Co2Ga3Mg2 [#12], +1% isotropic strain within the (001) plane by DFT-r2SCAN → volume 15.3 Å³/atom
CdPb2SSe2 [#107], -1.6% isotropic strain within the (001) plane by DFT-HSE06 (remark: doubtful) → calculated smallest direct gap 1.238 eV
CuPS3 [#136], at 4 GPa by N12-SX → calculated band gap 2.24 eV; vs measured: CuPS3 (P42/mnm) at ambient pressure: band gap = 2.2 eV (298 K, UV-vis diffuse reflectance)
As4Cu2Sr3Zn2 [#164], +1.2% isotropic strain within the (0001) plane by DFT-r2SCAN → strain normal to the (0001) plane -0.701 %
Mo2RuTi2 [#139], -1.2% uniaxial strain parallel to [100] by DFT-r2SCAN → volume 15.1 Å³/atom
Co3Pt [P-6m2] by DFT-PBEsol → energy of formation 0.04 eV/atom
Cu4Ti3 [#139] by EAM (force field) → volume 14.4 Å³/atom; vs measured: volume = 13.86 Å³/atom (diffraction)
Bi2SnZn [#122] by DFT-r2SCAN → volume 34.7 Å³/atom